DFT results

Within r²SCAN, WC-type NbN (P$\bar{6}$m2, no. 187) (applied [11$\bar{2}$0]–[0001] shear of +1.2%) is found to have a mean distance to the nearest neighbour of 2.219 Å, a shortest distance from N to its first shell of neighbours of 2.219 Å and a longest distance from N to its first shell of neighbours of 2.242 Å.
Within MACE-MPA-0 (machine-learned potential), TiRh2Al (Fm-3m) is found to have a lowest optical phonon at the zone centre (negative if imaginary) of 167.6 cm⁻¹.
Within N12, Sn2PbO6 (Cm) is found to have a volume of 13.4 Å³/atom.
chalcostibite CuSbS$_2$ (biaxially strained by -0.8% in the (001) plane) was studied in HSE, where its calculated smallest direct gap equals 1.783 eV, its energy relative to the unstrained cell equals 0.816 meV/atom and its mean in-plane stress, positive in tension equals -0.796 GPa. As measured, unstrained CuSbS2 (Pnma) has a smallest direct gap of 1.6 eV (300 K, optical absorption).
ordered RhAsSe$_{0.5}$S$_{0.5}$ (P2$_1$, no. 4) was studied in GGA-PBEsol, where its mean electronic relative permittivity equals 20.00 and its long-wavelength refractive index (mean over directions) equals 4.472.
Within rVV10, SnZnSe$_2$ (R3m, no. 160) (at p = 2 GPa) is found to have a volume of 26.8 Å³/atom.
W$_3$S$_8$O (Cmmm, no. 65) (at p = 8 GPa) was studied in r²SCAN, where its volume equals 24.2 Å³/atom.
Within SevenNet-0 (machine-learned potential), CrRh$_4$ (I4/m, no. 87) (+1% axial strain along [100] at fixed cross-section) is found to have a lowest optical phonon at the zone centre (negative if imaginary) of 103.1 cm⁻¹.
ordered Cd$_{0.5}$Hg$_{0.5}$Se$_{0.25}$S$_{0.5}$Te$_{0.25}$ (Pm, no. 6) was studied in SG4, where its lowest optical phonon at the zone centre (negative if imaginary) equals 14.05 cm⁻¹.
Within r²SCAN, Mg2PtO4 (Cmmm) is found to have a volume of 11.0 Å³/atom.
Within LDA, Sc$_4$SbS$_4$ (I4/m, no. 87) (at the lattice parameters of Sc$_4$AsS$_4$) is found to have a density of states within about 0.2 eV of the Fermi level of 0.278 states/eV per atom.
Cu2GaAlSe4 (I-4) (on the lattice of Cu2GaAlS4) was studied in GGA-PBEsol, where its mean electronic relative permittivity equals 8.940 and its long-wavelength refractive index (mean over directions) equals 2.990. Experiment gives unstrained CuAl0.5Ga0.5Se2 (alloy, I-42d) an electronic permittivity of 5.44 (single crystal, along c, from reflectivity at 3000-4000 cm-1, infrared reflectivity).
Within PBEsol+SOC, V$_2$Al$_3$Zn$_3$ (C222, no. 21) is found to have a density of states within about 0.4 eV of the Fermi level of 0.769 states/eV per atom, a largest spin moment on one atom of 0.582 μB and a largest orbital moment on one atom, in size of 0.008 μB.
Within r²SCAN+SOC, CdGa$_4$P$_4$S (R3m, no. 160) is found to have a calculated band gap of 1.88 eV.
Within HSE, HfZrCN (Pmm2, no. 25) is found to have a formation energy of -1.30 eV/atom.
GaAl$_2$N$_3$ (P3m1, no. 156) (-2% strain applied along the [0001] axis) was studied in HSE06+BSE, where its refractive index at 589 nm with excitons equals 2.286. Measurements on GaAl2N3 (alloy, P63mc) find a refractive index of 2.174 (film, in the basal plane, prism coupling at 632.8 nm).
Within PBEsol on HSE06 bands with spin–orbit coupling, 2H-WSe2 (P63/mmc) (remark: doubtful) is found to have an electron mobility at 300 K (mean over directions) of 204.6 cm²/(V s), an electron mobility at 300 K (in the basal plane) of 202.1 cm²/(V s) and an electron mobility at 300 K (in the strained plane, on average) of 202.1 cm²/(V s). In the lab, it shows an electron mobility of 100 cm²/(V s) and an electron mobility of 100 cm²/(V s) (layered dichalcogenide, in the basal plane, approximate).
Mg6In2N (Fm-3m) was studied in GGA-PBEsol, where its bulk modulus equals 53 GPa.
Ti$_3$SnO$_8$ (C222, no. 21) was studied in HSE, where its mean distance from Sn to its 6 nearest neighbours equals 2.034 Å.
Within mBJ, ordered Sc$_{0.75}$Ga$_{0.25}$N (Pmmm, no. 47) is found to have a calculated smallest direct gap of 1.524 eV.
Within MACE-MPA-0 (machine-learned potential), Hf$_5$Ru$_3$ (P4/mmm, no. 123) (remark: without LO-TO splitting) is found to have a highest zone-center phonon of 195 cm-1.
CuInSe$_2$ (P3m1, no. 156) was studied in r²SCAN, where its energy relative to the I-42d structure equals 68.01 meV/atom.
Ba$_4$Hf$_3$O$_{10}$ (I4/mmm, no. 139) (at p = 4 GPa) was studied in GGA-PBEsol, where its volume equals 14.8 Å³/atom.
Within GGA-PBEsol, Li$_3$Nb$_3$Fe$_2$OsSn$_3$ (Imm2, no. 44) is found to have a bulk modulus of 164 GPa.
Within GGA-PBEsol, NiAu$_7$ (Fm$\bar{3}$m, no. 225) is found to have a formation energy of 0.05 eV/atom.
Within r²SCAN, CsRhSe$_2$ (R$\bar{3}$m, no. 166) is found to have a hole mass (harmonic mean over directions) of 0.962 m_e.
ordered Hf$_{0.5}$Zr$_{0.5}$O$_2$ (P$\bar{4}$m2, no. 115) (applied [001]–[110] shear of +3%) was studied in GGA-PBEsol (remark: without LO-TO splitting), where its highest zone-center phonon equals 657 cm-1.
Within r²SCAN, Ca$_4$Nb$_2$O$_9$ (P6$_3$/m, no. 176) is found to have a volume of 13.9 Å³/atom.
Ir$_2$NiGa (P4/mmm, no. 123) was studied in RPA@r²SCAN (remark: doubtful: it includes the strain energy of another functional's geometry), where its formation energy equals -0.22 eV/atom.
Within HSEsol, RaAlInTe$_4$ (I222, no. 23) (-1.2% strain applied along the [100] axis) is found to have a calculated smallest direct gap of 2.180 eV.
Cu$_2$CdSiS$_2$Te$_2$ (Fmm2, no. 42) was studied in HISS+SOC, where its volume equals 23.4 Å³/atom.
Within evGW@r²SCAN, ScNaTe$_2$ (P$\bar{4}$2$_1$m, no. 113) is found to have a calculated smallest direct gap of 2.227 eV.